DFT results

With r2SCAN, we obtain for V₂Hf₂Si₃Ge (Pm) (biaxial ε∥ = +0.8%, (001) plane) a volume of 15.5 Å^3/atom.

With PET-OMat-S (machine-learned potential), we obtain for SnAuCe (P6₃mc) (uniaxial [0001] strain of -1%) a volume of 25.5 Å^3/atom. Experiment gives unstrained SnAuCe (P63mc) a volume of 24.89 Å³/atom (diffraction).

Calculations on Ti₂NbHfO₈ (P422) with SevenNet-0 (machine-learned potential) (remark: doubtful: the cells may differ in a second way, such as a distortion that only some of them made, so their differences needn't come from the stated change) yield a volume of 10.5 Å^3/atom.

With SevenNet-l3i5 (machine-learned potential), we obtain for GaPtLi₂ (F4̄3m) (biaxial ε∥ = +1.5%, (110) plane) a volume of 14.2 Å^3/atom. Measurements on unstrained GaPtLi2 (F-43m) find a volume of 13.97 Å³/atom (diffraction).

Calculations on PNbS4 (I-4) with r2SCAN+D3(BJ) yield a volume of 24.4 Å^3/atom.

With LDA, we obtain for Ge2Sc2Te5 (P-3m1) (+1% uniaxial strain along [1-100]) a volume of 27.3 Å^3/atom.

With LDA, we obtain for CuNaH₂O₂ (C2) a volume of 8.5 Å^3/atom.

With PBE, we obtain for HfSe₂ (P4₂/nmc) a volume of 23.8 Å^3/atom.